First-principles data

At the rev-vdW-DF2 level, As2S2Se in No. 160 shows a ρ of 4.581 g cm⁻³, an average nearest-neighbour interatomic distance of 2.594 Å, a lattice constant a of 3.691 Å, a unit-cell edge length c of 27.00 Å and a mean bond length between the As site and its 6 nearest neighbours of 2.637 Å.
According to PET-OMat-S (machine-learned potential), Al3Pt4La2Si in No. 115 has a lowest optical phonon frequency at Γ (imaginary shown as negative) of 58.67 cm^-1.
According to r2SCAN meta-GGA, Sn8CuNi in No. 21 has a cell volume per atom of 23.4 Å³ per atom.
At the DFT (PBEsol) level, Ga2TiMg in No. 123 shows a cell volume per atom of 15.9 Å³ per atom.
At the MACE-MPA-0 (machine-learned potential) level, In5FeYb in No. 123 (remark: not the ground state) shows a C44 of 29.81 GPa, a VRH Poisson's ratio of 0.284, a polycrystalline longitudinal elastic wave velocity vl of 3.314 km s⁻¹, a vt (polycrystal) of 1.821 km s⁻¹ and a Debye temperature from elastic constants of 211.7 K.
At the r2SCAN meta-GGA level, Pt4CoFe3 in No. 12 (remark: doubtful: it includes the strain energy of another functional's geometry) shows an enthalpy of formation of -0.31 eV atom⁻¹.
At the r2SCAN+D3(BJ) level, C6H6O7 in No. 19 (pressurized to 0.5 GPa) shows a lattice constant a of 6.174 Å, a lattice parameter b of 8.331 Å, a unit-cell edge length c of 13.23 Å, a ρ of 1.855 g cm⁻³, an average nearest-neighbour interatomic distance of 1.128 Å and a shortest center-to-vertex distance in the O coordination polyhedron of 0.985 Å. When C6H6O7 (P212121) is measured, a = 6.266, b = 8.659, c = 13.504 Å (292 K, diffraction, on the paper's own axes).
At the TM level, Sn3AgAu3 in No. 8 (under biaxial strain of +1% in the (100) plane) shows a cell volume per atom of 21.6 Å³ per atom.
At the r2SCAN meta-GGA level, In2Al4As3Bi3 in No. 156 shows a cell volume per atom of 29.2 Å³ per atom.
According to r2SCAN meta-GGA, AlIn6P3As4 in No. 160 (pressurized to 3 GPa) has a cell volume per atom of 20.6 Å³ per atom.
According to DFT (PBEsol), V4CaO10 in No. 25 (NM calculation) has a cell volume per atom of 12.6 Å³ per atom.
According to PET-OMAD-S (machine-learned potential), PtRuP in No. 216 (under biaxial strain of +1% in the (110) plane) has a cell volume per atom of 14.3 Å³ per atom.
At the r2SCAN meta-GGA level, SmAg2Zn in C2/c shows a net magnetization of 1.49 μB per atom.
According to r2SCAN+rVV10, MoSn3S7Te in P3m1 has a cell volume per atom of 22.8 Å³ per atom.
At the MACE-MPA-0 (machine-learned potential) level, Cd8SeTe7 in No. 160 shows a C44 of 10.02 GPa, a VRH Poisson's ratio of 0.342, a polycrystalline longitudinal elastic wave velocity vl of 3.026 km s⁻¹, a vt (polycrystal) of 1.483 km s⁻¹ and a Debye temperature from elastic constants of 150.2 K.
According to r2SCAN meta-GGA, NiPt4RuSi4 in No. 38 (ε_[100] = -0.5%, uniaxial) has a calculated bandgap energy of 0.00 eV.
At the vdW-DF2 level, PbCoMn2 in No. 216 shows a net magnetization of 2.02 μB per atom.
At the GLLB-SC level, Zn4HgSeTe4 in No. 8 shows a conduction-band effective mass of 0.07 m_0.
At the r2SCAN meta-GGA level, AlInCu2Se4 in No. 40 shows a cell volume per atom of 23.1 Å³ per atom.
According to DFT (PBEsol), Sc2Sb in No. 129 has an enthalpy of formation of -0.83 eV atom⁻¹.
At the SCAN level, half-Heusler PdTiGe (remark: doubtful: it includes the strain energy of another functional's geometry) shows an enthalpy of formation of -0.81 eV atom⁻¹.
According to OFR2, 4H-silicon carbide (input structure in space group P63mc) has an energy relative to the P3m1 phase of 0.23 meV per atom.
At the CHGNet 0.3.0 (machine-learned potential) level, Ge3Sn4C3 in No. 160 (remark: doubtful: it relaxed to a cell whose proportions differ from the given one's by over 8%) shows a cell volume per atom of 19.9 Å³ per atom.
At the r2SCAN meta-GGA level, In5N2Sb3 in No. 8 shows a d_avg (In site to first-shell neighbours) of 2.440 Å.
According to HSE06 hybrid DFT, MgCoHf2 in No. 216 has a near-Fermi-level density of states (DOS, window half-width ≈ 0.2 eV) of 0.260 states/eV per atom, a DOS spin polarization near EF of 79.58 % and a largest on-site spin moment of 1.737 μB.
According to r2SCAN meta-GGA, a sheet of TaSSe (+3% uniaxial strain along a shortest lattice vector, other dimensions held) has a lowest optical phonon frequency at Γ (imaginary shown as negative) of 155.8 cm^-1.
According to DFT (PBEsol), CdKN3O6 in No. 146 has a C33 of 38.59 GPa, a C44 of 17.64 GPa, a VRH Poisson's ratio of 0.350, a polycrystalline longitudinal elastic wave velocity vl of 3.807 km s⁻¹, a vt (polycrystal) of 1.829 km s⁻¹ and a Debye temperature from elastic constants of 255.8 K.
At the r2SCAN meta-GGA level, PdNiPt2O8 in No. 2 (remark: doubtful) shows a conduction-band effective mass of 1.89 m_0.
At the r2SCAN meta-GGA level, wilkmanite (trinickel tetraselenide) shows a lattice constant a of 12.05 Å, a lattice parameter b of 3.625 Å, a unit-cell edge length c of 6.145 Å, a ρ of 7.033 g cm⁻³, an average nearest-neighbour interatomic distance of 2.411 Å and a lattice angle β of the conventional cell of 120.1 degrees. As measured, it has a = 12.15 Å (powder, diffraction, on the paper's own axes) and a density of 6.96 g/cm³ (wilkmanite, X-ray density).
According to r2SCAN meta-GGA, 3R-calcium disilicide has a C13 of 23.94 GPa, a C33 of 142.7 GPa, a C44 of 46.97 GPa, a VRH Poisson's ratio of 0.193, a polycrystalline longitudinal elastic wave velocity vl of 7.553 km s⁻¹ and a vt (polycrystal) of 4.661 km s⁻¹.
At the HSE06+D3(BJ) level, InGa5Te3Se3 in Cm (+1% biaxial strain in the (001) plane) shows a calculated lowest direct band-gap energy E_dir of 1.720 eV.
According to DFT (PBEsol), Au3FeC6N6 in No. 162 has a net magnetization of 0.02 μB per atom.